Simulation summary

At the DFT (PBEsol) level, FeCo₂Ni in P4mm shows a lowest Γ-point phonon frequency excluding acoustic modes (imaginary reported as negative) of 151.3 cm⁻¹. According to DFT (PBEsol), Hf2ZrTiIr8Zn4 in Imm2 has a heat of formation of -0.6 eV/atom. At the r²SCAN+rVV10+SOC level, ZrPtSe₄ in C2/m shows a reciprocal of the direction-averaged inverse hole effective mass of 0.545 m_e. At the DFT-LDA level, the Zr₂PtGe(010) surface in P2₁/m (film 3.9 angstroms in thickness) (remark: doubtful: it includes the strain energy of another functional's geometry) shows a specific surface energy of 2.1 J/m2. At the DSH level, YCuS₂ in P2₁2₁2₁ shows a calculated largest energy gap near the Fermi level of 2.525 eV and a calculated energy gap between occupied and unoccupied states of 2.525 eV. At the PBEsol+DMFT level, ordered Mg₀.₅Zn₁.₅MnSe₃ in P-62m shows a largest persistent d-electron local moment in the paramagnet of 4.798 Bohr magnetons and a max. instantaneous d moment of 4.819 Bohr magnetons. According to hybrid DFT (HSE06), YAl₃O₆ in C2/c has a lattice parameter a of 9.828 angstrom, a length of lattice vector b of 8.515 angstrom, a lattice constant c of 5.244 angstrom, a calculated density of 4.152 g/cc, an average nearest-neighbor distance of 1.813 angstrom and a β angle of the conventional unit cell of 104.3 degrees. According to MS0, the InGa₄AlSb₆(010) surface in Cm (film 13.1 angstroms in thickness) has a calculated direct band gap of 1.156 eV. At the hybrid DFT (HSE06) level, the CsCrSe₂(11-20) surface in R-3m (film 7.7 angstroms in thickness) shows a calculated VBM–CBM gap of 1.1 eV. At the DFT (PBEsol) level, ordered WGe₀.₅Si₁.₅ in P2₁/m shows a density of states within about 0.4 eV of the Fermi energy of 0.158 states/eV per atom. According to DFT (PBEsol), the CoNiSi(001) surface in Pnma (film 10.5 angstroms in thickness) has a density of states within about 0.2 eV of the Fermi energy of 0.959 states/eV per atom. According to hybrid DFT (HSE06), an In-for-Sc substitution (site 2 of 2) in Sc₂S₃ in Fddd (1 of 16 replaced) has a calculated largest energy gap near the Fermi level of 2.002 eV and a calculated energy gap between occupied and unoccupied states of 2.002 eV. When undoped Sc2S3 (Fddd) is measured, the band gap is 2.53 eV (powder, diffuse reflection spectroscopy). According to r²SCAN+rVV10, Cu substituting for Pd in PdSe2O5 in C2/c (1 in 4) has a lattice parameter a of 12.18 angstrom, a length of lattice vector b of 5.440 angstrom, a lattice constant c of 7.241 angstrom, an average bond length at the dopant site (4 nearest neighbors) of 1.939 angstrom and a relative change in mean atomic volume of -1.025 %. At the HSE12s level, the RbKSc₂As₂O(100) surface in I4mm (film 10.8 angstroms in thickness) shows a calculated VBM–CBM gap of 0.0 eV. According to optB88-vdW, SrMn₂F₆ in P-31m has a total magnetic moment per atom of 1.1 μB/atom. At the DFT (PBEsol) level, a neutral In-on-Ir antisite in Ir2Ni4In2C in P4/mmm (36-atom cell, from the pure elements) shows a ΔEf of 1.4 eV. At the DFT (PBEsol) level, Pt₈Cu in I4/mmm shows a heat of formation of 0.0 eV/atom. According to hybrid DFT (HSE06), Cd substituting for Cu in Ba2CuZn in P63/mmc (1 in 8) has a density of states within about 0.4 eV of the Fermi energy of 0.744 states/eV per atom. At the DFT (r2SCAN) level, the CsReCl₆(11-20) surface in R-3 (film 14.0 angstroms in thickness) shows a density of states within about 0.2 eV of the Fermi energy of 0.471 states/eV per atom, a spin polarization P close to the Fermi level of 100 % and a maximum site-projected spin moment of 1.420 Bohr magnetons. At the vdW-DF2 level, the (110) surface of CoNiZn2 in Fm-3m (4.0 Å film) shows a total magnetic moment per atom of 0.3 μB/atom. According to PET-OMat-S (machine-learned potential), ordered Ga₀.₅Al₀.₅Bi in I-42d (remark: without LO-TO splitting) has a highest Γ-point phonon frequency of 269 cm⁻¹. At the r²SCAN+rVV10 level, Cd substituting for Pd (next to 2 Ga, 2 Ge and 7 Pd) in Pd8GaGe2 in Immm (12.5% Cd) shows a density of states within about 0.4 eV of the Fermi energy of 0.282 states/eV per atom. According to SCAN+rVV10, a neutral Hf monovacancy (next to 4 C and 2 N) in HfZrCN in P4mm (pure-element reservoirs, 48-atom supercell) (remark: doubtful: it includes the strain energy of another functional's geometry) has a ΔEf of 6.0 eV. At the DFT-LDA level, the SnTe₂(0001) surface in P-3m1 (film 22.8 angstroms in thickness) shows a work function Φ of 5.2 eV.